Computed values

formula  space group  case  functional  remark  result  experiment
InGaSeTe  R3m  -2% biaxial strain in the (0001) plane  PBE+D3(BJ)  -  cell volume per atom 28.9 Å³/atom  -
zirconium(IV) carbide (ZrC)  P6_3/mmc  at 10 GPa  optB86b-vdW  -  computed energy band gap 0.00 eV  -
rock-salt ScBi  Fm-3m  -  r2SCAN+rVV10  without LO-TO splitting  highest Γ-point phonon frequency 194 cm-1  -
Ta3Nb4N7  I4/mmm  -3% biaxial strain in the (001) plane, other dimensions held  MACE-MPA-0 (machine-learned potential)  -  strain energy per atom 50.79 meV atom⁻¹; average of the two in-plane principal stresses (tension taken as positive) -26.49 GPa  -
Mo2PS2  R-3m  -  DFT (LDA)  -  mean density of states in a window of roughly ±0.2 eV centred on EF 0.647 states/eV per atom  -
Sn2SSe3  P-3m1  P-3m1 order with 12% unlike pairs  DFT-HSE06  -  computed energy band gap 1.20 eV  -
WMoO4  Cm  at 3 GPa  PBE+D3(BJ)  -  ε(0) 11.3  -
Y2ScAlN4  R3m  R3m order with 20% unlike pairs  DFT-PBEsol  -  lattice parameter a 3.250 Å; cell parameter along the c axis 31.52 Å; crystallographic density Dx 5.284 g cm⁻³; mean distance to the closest neighbouring atom 2.268 Å  -
ZrTiSe4  Cmmm  -  WC  -  computed energy band gap 0.00 eV  -
thortveitite-type copper diarsenate  -  -  DFT-PBE  -  cell volume per atom 13.3 Å³/atom  Cu2As2O7 (C2/c): volume 12.40 Å³/atom (293 K, diffraction)
BiSbSe2I2  P2_1/m  -  GW (G0W0 from PBE)  -  computed lowest direct bandgap 1.962 eV  -
Zr3TiO8  Amm2  at 12 GPa  DFT-r2SCAN  -  longest O–X distance (X = first-shell neighbor) 2.069 Å; volumetric change -5.665 %  -
bcc Fe  Im-3m  -  DFT-PBE  -  lattice parameter a 2.829 Å; crystallographic density Dx 8.195 g cm⁻³; mean distance to the closest neighbouring atom 2.450 Å; minimum distance from Fe to its nearest neighbors 2.450 Å; longest Fe–X distance (X = first-shell neighbor) 2.450 Å  a = 2.86 Å (α, bcc, 293 K), density 7.88 g/cm³ (native iron, cubic)
SnGeBi4Se8  C2/m  -  rev-vdW-DF2  doubtful: the gap is so narrow that the bands may be inverted  effective mass of electrons 0.13 m_e  -
rock-salt scandium(III) nitride  -  -  PBE+rVV10L  -  cell volume per atom 11.4 Å³/atom  volume 11.46 Å³/atom (diffraction)
Mn2FeNi9  P4/mmm  -  DFT (LDA)  -  total magnetic moment per atom 1.17 Bohr magnetons per atom  -
Co4HfZrSi4  C2/m  -  DFT-PBEsol  -  lattice parameter a 10.27 Å; b-axis lattice constant 3.705 Å; cell parameter along the c axis 7.406 Å; crystallographic density Dx 7.806 g cm⁻³; mean distance to the closest neighbouring atom 2.350 Å; β angle of the conventional unit cell 111.1 °  -
Cu2InAlO4  C2/m  -1% biaxial strain in the (010) plane  DFT-PBEsol  doubtful  directionally averaged hole effective mass (harmonic mean) 2.946 m_e  -
SnGe4Si  Imm2  -1% biaxial strain in the (001) plane  DFT-PBE  -  average of the two in-plane principal stresses (tension taken as positive) -1.055 GPa  -
Sc2GaN3  Immm  -  DFT-PBE  -  computed energy band gap 0.87 eV  -
ReSeTe  -  2D sheet  DFT-PBE  -  mean density of states in a window of roughly ±0.2 eV centred on EF 0.871 states/eV per atom  -
PtSe  -  2D sheet  rev-vdW-DF2  -  lowest optical phonon frequency at Γ (imaginary shown as negative) 106.5 cm-1  -
BaMoO3  Cmcm  -  DFT-PBEsol  -  cell volume per atom 13.7 Å³/atom  -
FeNiB2  Pmc2_1  +2.25% biaxial strain in the (001) plane  DFT-PBEsol  -  lattice parameter a 3.107 Å; b-axis lattice constant 3.990 Å; cell parameter along the c axis 5.067 Å; crystallographic density Dx 7.200 g cm⁻³; mean distance to the closest neighbouring atom 1.976 Å; minimum distance from Ni to its nearest neighbors 2.094 Å  -
tin(IV) oxide (SnO2)  Cc  -  DFT-PBE  -  computed energy band gap 2.08 eV  SnO2 (phase not stated): band gap 3.6 eV (bulk, approximate)
BiSbSe3  Pnma  -  HSE06@PBE  -  computed energy band gap 1.16 eV  -
PtCo3Ti2Si2  Pm  -  DFT-r2SCAN  -  cell volume per atom 12.8 Å³/atom  -
NaOH  Pbcm  +1.5% biaxial strain in the (010) plane  MACE-MPA-0+D3(BJ) (machine-learned potential)  doubtful: it relaxed to a cell whose proportions differ from the given one's by over 8%  cell volume per atom 10.0 Å³/atom  unstrained NaOH (P21/m): volume 10.98 Å³/atom (diffraction)
Al3Ga3WO12  R3  -  DFT (LDA)  -  cell volume per atom 9.3 Å³/atom  -
cubic diindium trioxide  -  -3% biaxial strain in the (001) plane  DFT-r2SCAN  -  effective mass of electrons 0.21 m_e  unstrained In2O3 (Ia-3): electron mass 0.3 m_e (crystalline)
CoNiTi2O6  R3  +1.5% uniaxial strain along [0001]  MACE-MPA-0 (machine-learned potential)  -  cell volume per atom 10.6 Å³/atom  -
Al5P2As2Sb  I-4m2  -  PET-OMAD-S+D3(BJ) (machine-learned potential)  -  bulk modulus K 74 GPa  -